Compound	Space group	Case	Theory	Result	measured
scandium titanium manganese carbide Sc₂TiMnC₄	Immm	-	PBE	net moment 0.2 μB per atom	-
potassium vanadium chloride KVCl₃	P6₃/mmc	double counting: following, kelvin: 600	PBEsol+DMFT at 600 K, paramagnetic	gap of the paramagnet by DMFT 2.3 eV; paramagnet's largest lasting local moment along one axis by DMFT 2.9 μB; largest instantaneous local moment along one axis by DMFT 3.01 μB	-
Mg₄TlSb₂As	P4/mmm	-	r²SCAN	volume 28 Å³ per atom	-
zirconium manganese phosphide ZrMnP	Pnma	-	r²SCAN	bulk modulus 159 GPa	-
CsCd4Sb3	Cmcm	-	r2SCAN+rVV10	density 6.25 g/cm³; cohesive energy 2.09 eV/atom; states at Fermi level 0.005 per eV per atom	-
Ba₂Ni₃Te₂O₁₂	R3	-	r2SCAN+U	largest atomic moment 1.67 μB; magnetisation 0.00 T; lead of parallel spins over the best other order -4 meV per magnetic atom	-
intermetallic HfNi₃Au₂	Pmn2₁	-	r²SCAN	density 14.62 g/cm³; energy above competing phases -17 meV/atom; cohesive energy 4.89 eV/atom; states at Fermi level 0.52 per eV per atom	-
barium protactinium oxide BaPa₂O₆	P6₃/mmc	-	r²SCAN	density 8.63 g/cm³; energy above competing phases 19 meV/atom; cohesive energy 7.31 eV/atom	-
baddeleyite-type NbON	P21/c	-	an optimally tuned hybrid with spin-orbit coupling	computed band gap 2.4 eV	NbON (P21/c): band gap = 2.1 eV (film)
gold scandium oxide AuScO₂	R-3m	-	PBEsol	volume 14 Å³ per atom	-
jadeite (NaAlSi2O6)	C2/c	compare: mixture	LDA	volume in LDA 9.81 Å³ per atom; formation energy in LDA -3.110 eV per atom	volume = 10.02 Å³/atom (2 K, diffraction), formation enthalpy = -3030.9 kJ/mol (jadeite, 298 K)
LiAlSiS₄	I-4	-	G0W0@r2SCAN	least direct gap by G0W0 from r2SCAN 5.11 eV; excess of the least direct gap over the band gap by G0W0 from r2SCAN 0.03 eV	-
mercury molybdenum oxide HgMoO₄	I4₁/a	-	HSEsol	computed band gap 3.1 eV	-
sodium thallium fluoride NaTlF₂	C2/c	-	r2SCAN+rVV10	density 6.45 g/cm³; cohesive energy 3.64 eV/atom	-
OsSb2Te	C2	-	r2SCAN+rVV10	density 9.20 g/cm³; cohesive energy 4.29 eV/atom	-
RbTiPS5	C2/m	-	r2SCAN+rVV10	energy of formation -1.1 eV per atom	-